First-principles data

SrSn2 (P6_3/mmc, #194) was studied in r2SCAN meta-GGA, where its mean atomic volume equals 34 Å3/atom.
CaBe2As2 (P-3m1, #164) was studied in GW (G0W0@r2SCAN), where its theoretical band-gap energy equals 1.7 eV.
TlCuHfS3 (Cmcm) was studied in r2SCAN meta-GGA, where its mass density equals 7.00 g cm⁻³, its decomposition energy (negative if stable) equals -66 meV per atom and its cohesive energy Ec equals 4.70 eV per atom.
Cs2MgCl4 (Pnma, #62) was studied in r2SCAN+rVV10, where its mean atomic volume equals 33 Å3/atom. When it is measured, the volume is 34.72 Å³/atom (diffraction).
Within r2SCAN meta-GGA, Ra2SrCl6 (P-6) is found to have an optical dielectric constant of 3.07.
BaSi2Se5 (Fd-3m, #227) was studied in r2SCAN+rVV10, where its theoretical EP at the smallest direct gap equals 0.00 eV.
Within HSE06 hybrid DFT, Ba2NiTiO5 (P6_3/mmc, #194) is found to have a theoretical minimum vertical gap between the valence and conduction bands of 1.96 eV.
Within r2SCAN+rVV10, ZnC2PH6Cl (P2_1/c, #14) is found to have a net magnetization of 0.0 μ_B/atom.
Within r2SCAN, of the electrons alone, at long wavelengths, BaPdS2 (Cmcm, #63) is found to have an optical refractive index of 2.615 and a birefringence of 0.673.
Within r2SCAN+rVV10, Ba6N3HI2 (P-3m1, #164) is found to have a net magnetization of 0.0 μ_B/atom.
Ba3Zn2As2O2 (R-3m, #166) was studied in derived from G0W0@r2SCAN (with r2SCAN's spin-orbit coupling added), where its theoretical absolute deviation of the G0W0 bandgap with spin-orbit coupling from 1.7 eV equals 0.18 eV.
YCuTe2 (P6_3mc, #186) was studied in a calculation of effective masses (r2SCAN on HSE06's structure, without spin-orbit coupling), where its average hole effective mass equals 0.548 m_0, its electron DOS mass equals 1.872 m_0, its m*e along the lightest axis equals 0.50 m_0, its heaviest principal electron mass equals 1.06 m_0, its energy separation to the next conduction band at the CBM equals 0.13 eV and its valence-band DOS effective mass equals 1.103 m_0.
Mg2WMo2O8 (Cmc21) was studied in HSE06 hybrid DFT, where its theoretical minimum vertical gap between the valence and conduction bands equals 2.80 eV.
Within r2SCAN+rVV10, CsSnTaS5 (P1, #1) is found to have a net magnetization of 0.0 μ_B/atom.
KF3 (R-3m, #166) (start: r²SCAN) was studied in GW (G0W0@r2SCAN), where its theoretical band-gap energy equals 6.8 eV.
Within HSE06 hybrid DFT, LaAgNb4O12 (P2, #3) is found to have a theoretical band-gap energy of 3.2 eV.